DFT results

Q: What does DFT (LDA) give for a (110) film of AgCuAl2 (about 8 Å thick, with Ni for the outermost Ag)?
A: The calculated band gap Eg is 0.0 eV.

Q: What does HSEsol give for a (001) thin film of ytterbium telluride (slab thickness of about 12 Å)?
A: The calculated band gap Eg is 1.0 eV.

Q: What does PBE+rVV10L give for the (11-20) ordered PbS0.5Se0.5 surface (#166) (8.5 Å thick film)?
A: The calculated band gap Eg is 1.1 eV.
In the lab, bulk PbS0.5Se0.5 (alloy, Fm-3m) shows a band gap of 0.33 eV (300 K).

Task: estimate the DFT (LDA) result for a 2D form of tungsten disulfide.
Answer: calculated band gap Eg 0.0 eV

Q: What does DFT (PBE) give for the (010) iridium(III) selenide surface (#60) (12.6 Å thick film) (remark: doubtful: so small a gap may close between the k-points)?
A: The calculated band gap Eg is 0.0 eV.

Q: What does DFT (LDA) give for the (001) PdAu2 surface (#63) (6.2 Å thick film)?
A: The calculated band gap Eg is 0.0 eV.

Task: estimate the DFT (PBE) result for a (100) film of WRuO4 (about 10 Å thick ({110} on the underlying tetragonal axes), with Se for the outermost O).
Answer: calculated band gap Eg 0.0 eV

Q: What does DFT (r2SCAN) give for ordered Ti0.4Zr0.6N (#71)?
A: The calculated band gap Eg is 0.0 eV.

Task: estimate the DFT (r2SCAN) result for a (100) thin film of IrPtSi2 (slab thickness of about 7 Å, indexed in the ordered cell, Ir atoms nearest the surface replaced with Ru).
Answer: calculated band gap Eg 0.0 eV

Q: What does hybrid DFT (HSE06) give for cubic strontium titanate?
A: The calculated band gap Eg is 3.2 eV.
Measurements on it find a band gap of 3.2 eV (cubic perovskite).

Q: What does DFT (r2SCAN) give for the (0001) CaMg2Bi2 surface (#164) (7.6 Å thick film)?
A: The calculated band gap Eg is 1.3 eV.

Q: What does DFT (PBEsol) give for the (10-10) AlIn2Ga3As6 surface (#157) (12.3 Å thick film)?
A: The calculated band gap Eg is 1.0 eV.

Task: estimate the DFT (PBE) result for ordered Sn0.5Ge0.5C (#160).
Answer: calculated band gap Eg 1.2 eV

Task: estimate the GLLB-SC result for the (10-10) wurtzite gallium arsenide surface (#186) (3.5 Å thick film).
Answer: calculated band gap Eg 2.8 eV
In experiments on bulk GaAs (zincblende, F-43m), the band gap is 1.42 eV (297 K, earlier measurement quoted from literature).

Q: What does WC give for the (010) HfMoP2 surface (#44) (6.8 Å thick film)?
A: The calculated band gap Eg is 0.0 eV.

Task: estimate the DFT (LDA) result for a 2D form of tetradymite-type Bi2Se2Te (3 layers thick).
Answer: calculated band gap Eg 0.5 eV
In the lab, bulk Bi2Se2Te (alloy, R-3m) shows a band gap of 0.25 eV (ARPES at 10-80 K).